When Hf₂GeSiO₈ (I4̄m2) is calculated with B3LYP, the calculated band gap is 7.16 eV.
We ran LAK on Ca2CdGe (Fmmm) and found that its calculated band gap is 0.00 eV.
When In₂SeS (P6̄m2) (under biaxial strain of +1% in the (0001) plane) is calculated with HSE, the calculated band gap is 1.16 eV.
We ran r2SCAN+rVV10 on Mn₃SeO₆ (R3) and found that its calculated band gap is 0.81 eV.
We ran r²SCAN on NbMo₂Al₆ (C222) and found that its calculated band gap is 0.00 eV.
We ran GGA-PBEsol on tetragonal perovskite PbTiO₃ and found that its calculated band gap is 1.65 eV.
When half-Heusler ScNiBi (F4̄3m) is calculated with PW91, the calculated band gap is 0.18 eV.
Measurements on ZnSe (F-43m) find a band gap of 2.67 eV (300 K, direct). When zinc-blende ZnSe is calculated with HSE, the calculated band gap is 2.70 eV.
As measured, CsF (Fm-3m) has a band gap of 9.9 eV (rocksalt). We ran B3PW91 on rock-salt CsF (Fm-3m) and found that its calculated band gap is 7.75 eV.
When Cr₂WMoS₈ (P3m1) (using the V₂WMoS₈ cell parameters) is calculated with r2SCAN+rVV10 (remark: doubtful), the calculated band gap is 0.00 eV.
In experiments on YTaO4 (P2/c), the optical gap is 5.1 eV (at an unstated temperature, from absorption and luminescence, on a powder). When YTaO4 (P-4m2) is calculated with GGA-PBEsol, the calculated band gap is 2.40 eV.
Measurements on FeAs (Pnma) find a band gap of 0 eV (metallic, no gap). When westerveldite (FeAs) is calculated with LAK, the calculated band gap is 0.00 eV.
We ran GGA-PBEsol on RuNiGe₄ (R3̄m) (under biaxial strain of +2% in the (101̄0) plane) and found that its calculated band gap is 0.00 eV.
When Mo4S5Se3 (Cm) (-3.6% biaxial strain in the (100) plane, other dimensions held) is calculated with HSE06@PBE, the calculated band gap is 1.17 eV.
We ran r²SCAN on LiAuS₂ (P1) and found that its calculated band gap is 0.47 eV.
When Cs4As3Cl3 (Cm) (-1% biaxial strain in the (001) plane) is calculated with HSE06@PBE, the calculated band gap is 1.04 eV.
When GaAlSb2 (P3m1) is calculated with GW (G0W0 from PBE), the calculated band gap is 0.64 eV.
When TaNb₂P₃ (Cm) (+3% shear, axes [001] and [010]) is calculated with GGA-PBE, the calculated band gap is 0.00 eV.
We ran GW (G0W0 from PBE) on Al₂AsSb (P4̄m2) and found that its calculated band gap is 1.12 eV.
When an isolated sheet of ZrSSe is calculated with MS2, the calculated band gap is 1.05 eV.
We ran PBE+D3(BJ) on an isolated sheet of BP and found that its calculated band gap is 0.89 eV.
We ran DFT-LDA on YLu₃Ni₄Sb₄ (P4̄3m) (at 12 GPa) and found that its calculated band gap is 0.27 eV.
When YGaN₂ (I4₁/amd) is calculated with GGA-PBEsol, the calculated band gap is 1.56 eV.
We ran PBE+D3(BJ) on ZrPtS₄ (P2/m) and found that its calculated band gap is 0.55 eV.
When Na₅InSe₂S₂ (P2₁) ([001] axis strained uniaxially by -0.5%) is calculated with PBE0@PBE, the calculated band gap is 3.37 eV.
We ran GGA-PBEsol on MnFeB₈ (P2/m) and found that its calculated band gap is 0.00 eV.
We ran GGA-PBEsol on Mg2SSe (P-4m2) and found that its calculated band gap is 2.71 eV.
When InAlSb₂ (P4̄m2) is calculated with r2SCAN+rVV10, the calculated band gap is 0.99 eV.
When Mo₂SeTe₃ (P3m1) is calculated with HSE06@PBE, the calculated band gap is 0.89 eV.
When Sr₃Hf₂O₇ (I4/mmm) (using the Sr₃Ti₂O₇ cell parameters) is calculated with GGA-PBE, the calculated band gap is 3.97 eV.
We ran GGA-PBEsol on TmZrSb (I4/mmm) ([110] axis strained uniaxially by +2.4%) and found that its calculated band gap is 0.00 eV.
Measurements on unstrained Na4SnS4 (tetragonal, second modification) find a band gap of 3.25 eV. When Na₄SnS₄ (P4̄2₁c) (under uniaxial strain of +2% in the [110] direction, other dimensions fixed) is calculated with HSE06@PBE, the calculated band gap is 3.03 eV.